Computed values

r2SCAN+U+rVV10 gives MnThBr$_{6}$ (R3) an energy of formation of -1.7 eV per atom.

DFT (PBE) predicts that Rh2CoSn (Fm-3m) has an energy of formation of -0.2 eV per atom.

r2SCAN meta-GGA gives beryllium ferrite (Fd$\bar{3}$m) an energy of formation of -1.9 eV per atom.

DFT (PBE) gives Ac$_{2}$TeI$_{2}$ (R$\bar{3}$m) an energy of formation of -1.5 eV per atom.

r2SCAN meta-GGA gives KBeSi (P-6m2) an energy of formation of 0.3 eV per atom.

r2SCAN meta-GGA predicts that tetragonal RbK2PdF5 (P4/mbm, No. 127) has an energy of formation of -2.5 eV per atom.

r2SCAN meta-GGA gives CsCr$_{5}$S$_{8}$ (C2/m) an energy of formation of -1.2 eV per atom.

r2SCAN+rVV10 predicts that Ta$_{7}$Te$_{4}$ (Amm2) has an energy of formation of -0.1 eV per atom.

r2SCAN+rVV10 gives Ba$_{2}$HgO$_{2}$I$_{2}$ (C2/m) an energy of formation of -2.1 eV per atom.

r2SCAN+rVV10 predicts that strontium iodide (C2/m) has an energy of formation of -1.9 eV per atom. In the lab, SrI2 (Pbca) shows a formation enthalpy of -558.1 kJ/mol (298 K).

r2SCAN meta-GGA gives Cd$_{2}$Al$_{2}$Te$_{5}$ (Imm2) an energy of formation of -0.5 eV per atom.

r2SCAN+U gives Ac2AlTiO6 (Cmmm) an energy of formation of -3.6 eV per atom.

r2SCAN+rVV10 predicts that UMn$_{4}$P$_{2}$ (P4$_{2}$/mnm) has an energy of formation of -0.7 eV per atom.

r2SCAN+rVV10 gives HgAuI3 (I-42d) (no spin) an energy of formation of -0.2 eV per atom.

HSE06 hybrid DFT predicts that molybdenum ferrite (P4$_{1}$22) has an energy of formation of -1.7 eV per atom.

r2SCAN+rVV10 gives CsVS$_{2}$ (Immm) an energy of formation of -1.4 eV per atom.

r2SCAN meta-GGA predicts that strontium hafnate (Imma) has an energy of formation of -3.6 eV per atom. Experimentally, SrHfO3 (Pnma) has a formation enthalpy of -1784 kJ/mol (298 K, Kubaschewski's thermochemical tables).

r2SCAN meta-GGA predicts that Ni3Sn-type lanthanum trialuminide has an energy of formation of -0.5 eV per atom. Experiment gives it a formation enthalpy of -176 kJ/mol, or -0.456 eV/atom (powder, direct calorimetry).

r2SCAN meta-GGA predicts that cadmium indium selenide (I$\bar{4}$2m) has an energy of formation of -0.7 eV per atom.

r2SCAN meta-GGA predicts that Sc$_{2}$Os$_{3}$Al (P6$_{3}$/mmc) has an energy of formation of -0.5 eV per atom.

r2SCAN+rVV10 predicts that BaZrO3 (Imma) has an energy of formation of -3.7 eV per atom. As measured, BaZrO3 (Pm-3m) has a formation enthalpy of -3.689 eV/atom (298 K, Barin's thermochemical tables).

r2SCAN meta-GGA predicts that NaTl-type LiZn (Fd$\bar{3}$m) has an energy of formation of -0.2 eV per atom.

r2SCAN meta-GGA gives MnTe (P-3m1) an energy of formation of -0.6 eV per atom. In the lab, MnTe (P63/mmc) shows a formation enthalpy of -111.3 kJ/mol (powder, 298 K, calorimetry).

r2SCAN meta-GGA gives WBe$_{2}$ (Fd$\bar{3}$m) an energy of formation of -0.3 eV per atom.

r2SCAN meta-GGA gives LaYSe$_{2}$ (R$\bar{3}$m) an energy of formation of -2.1 eV per atom.

r2SCANh predicts that Lu$_{2}$SeF$_{4}$ (P4$_{2}$/mnm) has an energy of formation of -3.8 eV per atom.

r2SCAN meta-GGA predicts that zinc chloride (P$\bar{3}$1m) has an energy of formation of -1.3 eV per atom. Experimentally, ZnCl2 (phase not stated) has a formation enthalpy of -415.05 kJ/mol, or -1.4339 eV/atom (298.15 K).

r2SCAN meta-GGA gives MoGeSi (Pnma) an energy of formation of -0.3 eV per atom.

r2SCAN meta-GGA gives K$_{3}$Mn$_{2}$NiP$_{3}$ (P4/nmm) an energy of formation of -0.6 eV per atom.

r2SCAN meta-GGA gives CeRhSi (Pnma) an energy of formation of -1.0 eV per atom.

r2SCAN meta-GGA gives lithium aluminate (P6$_{3}$mc) an energy of formation of -2.9 eV per atom. In experiments on LiAlO2 (P41212), the formation enthalpy is -1190 kJ/mol (298 K, Kubaschewski's thermochemical tables).

rev-vdW-DF2 predicts that Li$_{2}$ThSe$_{3}$ (C2/m) has an energy of formation of -1.5 eV per atom.